Calculated properties

Formula & Symmetry & Method & V/N [Å³ per atom] & experiment \\
\hline
TiO2 & P6222 & PBE & 20.1 & TiO2 (P42/mnm): volume 10.41 Å³/atom (diffraction) \\